Formula, Symmetry, Case, Functional, Remark, Result, lab value
Co10CuPd, No. 8, -, DFT (PBEsol), -, magnetic moment 1.34 μ_B/atom, -
Hf3ZrO2Te2, No. 156, in the unit cell of Hf3ZrC2Te2, DFT (PBEsol), -, density of states within about 0.2 eV of the Fermi energy 0.550 states/eV per atom; Hill shear modulus 49.86 GPa; E_Hill 132.5 GPa; c11 183.8 GPa; c12 94.45 GPa; c13 92.57 GPa, -
FeRhPt, No. 107, applied [001]–[100] shear of +2.4%, PBEsol+DMFT, not the ground state, largest long-lived d-shell local moment in the paramagnetic state 2.247 μ_B; maximum instantaneous local moment of a d shell 2.636 μ_B, -
Mn6PtAl, No. 200, -, r2SCAN+rVV10, -, density of states within about 0.2 eV of the Fermi energy 0.570 states/eV per atom; spin polarisation of the electronic states near the Fermi level -36.28 %; maximum spin magnetic moment on a single atom 3.753 μ_B, -
CsGaO2, No. 227, -, hybrid DFT (HSE06), doubtful: it includes the strain energy of another functional's geometry, ΔEf -1.83 eV atom⁻¹, -
C7H5NO5, P-1, -, HSE06+D3, -, computed direct band gap 3.653 eV, -
KRuO3, No. 14, ε_biax = -0.5% in the (001) plane, DFT (PBEsol), doubtful: the cell isn't fully relaxed, magnetic moment 0.05 μ_B/atom, -
C16H4Cl4N4, No. 2, ε_biax = -0.5% in the (001) plane, r2SCAN+rVV10, -, atomic volume 12.3 Å³/atom, "unstrained C16H4Cl4N4 (P-1): volume 12.89 Å³/atom (296 K, diffraction)"
Cs2YScTe4, No. 164, -, SevenNet-l3i5 (machine-learned potential), -, Hill shear modulus 12.01 GPa; E_Hill 31.45 GPa; c11 43.78 GPa; c12 21.57 GPa; c13 19.06 GPa; c33 40.55 GPa, -
oxygen (O), No. 92, external pressure of 6 GPa, PET-OMat-S+D3(BJ) (machine-learned potential), -, atomic volume 12.7 Å³/atom, -
Li5HCl4, I4/mmm, -, DFT (PBEsol), -, atomic volume 15.1 Å³/atom, -
BaRu2SbP, No. 107, -, DFT (PBEsol), -, density of states within about 0.2 eV of the Fermi energy 0.404 states/eV per atom; Hill shear modulus 41.62 GPa; E_Hill 106.2 GPa; c11 166.6 GPa; c12 77.31 GPa; c13 59.61 GPa, -
Li2PtF6, Fm-3m, -, rSCAN, doubtful: it includes the strain energy of another functional's geometry, ΔEf -2.06 eV atom⁻¹, -
MnFeZn4, No. 71, applied [100]–[001] shear of +3.38%, PET-OMat-S (machine-learned potential), -, energy relative to the unstrained structure 2.358 meV atom⁻¹; shear stress component 1.614 GPa, -
scheelite-type yttrium vanadate, -, ε_biax = +2.4% in the (100) plane, OFR2, doubtful, me* 2.90 mₑ, -
K2Ag3Br5, No. 12, -, SevenNet-l3i5+D3(BJ) (machine-learned potential), -, ΔEf -1.06 eV atom⁻¹, -